DFT results

hybrid DFT (HSE06) predicts that AlN (F-43m) (at 9 GPa) has a computed smallest direct gap of 5.984 eV. As measured, AlN (F-43m) has a smallest direct gap of 5.93 eV (film, spectroscopic ellipsometry).